DFT results

SrVO3 [P21/m] by HSE → computed E_gap 2.51 eV
Ca₂Mg₃Ag (101̄0) [P6₃/mmc], 5.3 Å film by r2SCAN+D4 → computed E_gap 0.00 eV
MnCo₄Al₅ (110) [P4/mmm], 4.0 Å film by HSE → computed E_gap 0.00 eV
MoWRu5Cu [Amm2] by r2SCAN+SOC → computed E_gap 0.00 eV
In₄N₃As [P3m1] by HSE → computed E_gap 0.00 eV
LaRuSbO₆ (112̄0) [P312], 7.9 Å film by HSE → computed E_gap 1.83 eV
ZrSeTe [P21/m], sheet, 2 layers by optB86b-vdW → computed E_gap 0.00 eV
CdMgZn₄O₆ [Cm] by HSE06@PBE → computed E_gap 2.45 eV
Pt₄AgCu₅ (101) [P4/mmm], 5.4 Å film by HSE → computed E_gap 0.00 eV
4H-SiC [P63mc], (10-10) surface, 10.7 Å film, hydrogen-capped by HSE → computed E_gap 3.62 eV [experimental value: bulk SiC (4H, P63mc): band gap = 3.2 eV (298 K)]
CuAsSe (100) [Pnma], 11.6 Å film by r²SCAN → computed E_gap 0.00 eV
SrPb₂Te₃ (112̄0) [P3̄m1], 11.5 Å film by HSE → computed E_gap 1.37 eV
BeCd₃Te₄ (100) [I4̄2m], 9.4 Å film by HSE → computed E_gap 1.34 eV
BaLuCuS₃ [Cmcm] by HSE → computed E_gap 2.03 eV
Ru3Ir8 [C2/m] by r²SCAN → computed E_gap 0.00 eV
PdPt₃Te₇Se [P1] by GGA-PBEsol → computed E_gap 0.00 eV
RhAl₃ (112̄0) [P6₃/mmc], 4.3 Å film by HISS → computed E_gap 0.00 eV
zinc peroxide (ZnO₂) [Pa3̄], (001) facet, 4.9 Å film by HSE12 → computed E_gap 4.48 eV [experimental value: ZnO2 (Pa-3): band gap = 4.6 eV (nanostructure, optical absorption)]
MgCd₂S₃, (101̄0)-oriented slab, about 10 Å thick ({211} on the underlying cubic axes), with Zn for the outermost Cd by LDA → computed E_gap 0.90 eV
IrRh2Ni2Al5 [R3m], (11-20) surface, 6.2 Å film by HSE → computed E_gap 0.00 eV
Z-phase TaCrN [P4/nmm] by HSEsol → computed E_gap 0.00 eV
CrV₂MoN₄ (112̄0) [P3m1], 4.1 Å film by HISS → computed E_gap 0.00 eV
AgCu₃ [R3̄m] by r²SCAN → computed E_gap 0.00 eV
scheelite-type CaMoO4 [I41/a], (001) surface, 11.3 Å film by HSE06@PBE → computed E_gap 5.19 eV [experimental value: bulk CaMoO4 (tetragonal scheelite, I41/a): band gap = 4.5 eV (single crystal, optical absorption)]